DFT results

FeCrO3 (R-3, no. 148) by spin-polarised G0W0@HSE06 (with PBE+U's spin-orbit coupling added) -> splitting between majority- and minority-spin CBMs (HSE06-based G0W0, SOC included) 2.12 eV, HSE06+G0W0 band gap with spin-orbit coupling 3.11 eV, E(lowest empty d) − E_CBM (G₀W₀/HSE06 + SOC) 0.00 eV
Ta5Sb4 (I4/m, no. 87) by r2SCAN -> cell volume per atom 21.1 Å^3/atom; vs experiment: volume = 20.62 Å³/atom (293 K, diffraction)
PrMg5Pt3 (Amm2, no. 38) by PBEsol (remark: 4f moments left out) -> net magnetization 0.00 μB per atom
SrMgSnS4 (I-4) by PBE -> D_calc 3.22 g/cm3, cohesive energy 3.81 eV/atom
Ba3Bi2Si3O12 (P-3, no. 147) by HSEsol -> calculated band gap Eg 4.33 eV
KBiTi2O6 (Amm2, no. 38), spin-restricted by r2SCAN -> heat of formation -2.67 eV/atom
InOF (F-43m, no. 216) by r2SCAN -> net magnetization 0.00 μB per atom
ZrPtSn (F-43m) by r2SCAN, Reuss's bound at 300 K -> bulk modulus in the Reuss approximation at T = 300 K from the r2SCAN meta-GGA 142.2 GPa
Mn2Fe2AuZn (P4/nmm, no. 129) by r2SCAN -> heat of formation -0.08 eV/atom
LiU2O6 (R3, no. 146) by r2SCAN+U -> D_calc 7.56 g/cm3
Ba3VO3(BO3) (P-1, no. 2) by r2SCAN+U -> cell volume per atom 17.8 Å^3/atom
LiV2B6 (P6/mmm, no. 191) by PBE -> D_calc 4.08 g/cm3, cohesive energy 6.10 eV/atom, electronic DOS g(EF) 0.31 per eV per atom
Cr2O4(IO3) (P1, no. 1) by r2SCAN+rVV10 -> calculated smallest direct gap 1.23 eV
GdRh5H4 (Cccm, no. 66) by r2SCAN -> net magnetization 0.71 μB per atom
Ag3AsCl6 (P21, no. 4) by r2SCAN -> D_calc 4.02 g/cm3, energy above the convex hull of competing phases 21 meV per atom, cohesive energy 2.63 eV/atom
CsVCl3 (P63/mmc, no. 194) by r2SCAN+U -> spin polarisation of the current along its most favourable direction 0.0 %, maximum altermagnetic spin splitting 0.00 eV, average altermagnetic (AM) splitting of opposite-spin bands 0.000 eV, stabilization energy of the best altermagnetic state over the best non-altermagnetic state -0.2 meV per magnetic atom
RbSiH3 (P21/m) by r2SCAN -> cell volume per atom 18.3 Å^3/atom
Rb2LiAlF6 (P-3m1) by TASK -> calculated Eg^dir − Eg (TASK) 0.00 eV
BaCu4As2 (R-3m, no. 166) by r2SCAN -> net magnetization 0.00 μB per atom
Ce(HPO3)2 (P-3m1, no. 164) by r2SCAN+rVV10 -> net magnetization 0.00 μB per atom
Fe2Ga9 (I4/mmm, no. 139) by PBE -> cell volume per atom 17.2 Å^3/atom
MgCN2 (I-42d, no. 122) by r2SCANh -> cell volume per atom 7.5 Å^3/atom
Lu2TiO5 (P21/m) by HSE06 -> calculated band gap Eg 5.03 eV
Mn2Co2RhSb (P4/nmm, no. 129) by r2SCAN -> cell volume per atom 13.5 Å^3/atom